{"compound": "PdNiSi2", "space_group": "Pmn21", "method": "PET-OMAD-S (machine-learned potential)", "volume per atom [Å^3/atom]": 13}
{"compound": "face-centered cubic Al", "system": "(111) surface plane, 9.3 Å thick film", "method": "DFT (PBE)", "mean nearest-neighbour (NN) spacing [Å]": 2.850, "slab thickness between the outermost nuclei [Å]": 7.013, "minimum distance between any two atoms [Å]": 2.846}
{"compound": "BaSrBi", "space_group": "No. 44", "method": "DFT (PBEsol)", "bulk modulus B [GPa]": 26}
{"compound": "rutile GeO2", "system": "(100) surface plane, 6.7 Å thick film", "method": "PBEsol+D3(BJ)", "electron affinity χ [eV]": 6.3}
{"compound": "WSSe", "space_group": "No. 156", "system": "substitutional bismuth on the selenium site (site 1 of 4), 1/12 substitution", "method": "GFN1-xTB (tight binding)", "calculated maximum bandgap in the neighbourhood of the Fermi energy [eV]": 0.461, "calculated HOMO-LUMO gap [eV]": 0.000, "observed": "WSSe (P3m1): optical gap = 1.9 eV (film, 1 layer, 0 K, photoluminescence)"}
{"compound": "TaWO4", "space_group": "No. 65", "method": "DFT (PBEsol)", "cell length a [Å]": 7.008, "lattice constant b [Å]": 7.051, "unit cell dimension c [Å]": 2.757, "density ρ [g/cc]": 10.45, "mean nearest-neighbour (NN) spacing [Å]": 1.992, "minimum distance between any two atoms [Å]": 1.972}
{"compound": "Mo2S3Se", "space_group": "No. 8", "system": "freestanding sheet, thickness of 2 layers", "method": "rev-vdW-DF2", "calculated band gap [eV]": 1.1, "observed": "Mo2S3Se (alloy, P63/mmc): optical gap = 1.79 eV (1 layer, photoluminescence)"}
{"compound": "As2Se3", "space_group": "No. 12", "system": "freestanding sheet, thickness of 2 layers", "method": "RPBE+D3", "remark": "doubtful: the k-points may have missed a band edge, or a crossing of bands", "VBM depth below vacuum [eV]": 5.1}
{"compound": "Mg2Hg2ZnTe5", "space_group": "No. 8", "system": "(010) surface plane, 6.8 Å thick film", "method": "DFT (PBEsol)", "VBM depth below vacuum [eV]": 5.3}
{"compound": "PdTe2", "space_group": "No. 205", "system": "(001) surface plane, 16.9 Å thick film", "method": "DFT (PBEsol)", "remark": "doubtful: the k-mesh, or the interpolation on it, may be too coarse", "electron work function [eV]": 4.8}
{"compound": "Zr2CN", "space_group": "P-3m1", "system": "(10-10) surface, 8.4 Å film", "method": "DFT (PBE)", "E_surf [J/m2]": 2.3}
{"compound": "Li9Ge4", "space_group": "No. 194", "method": "r2SCAN meta-GGA", "near-Fermi-level density of states (DOS, window half-width ≈ 0.4 eV) [states/eV per atom]": 0.197}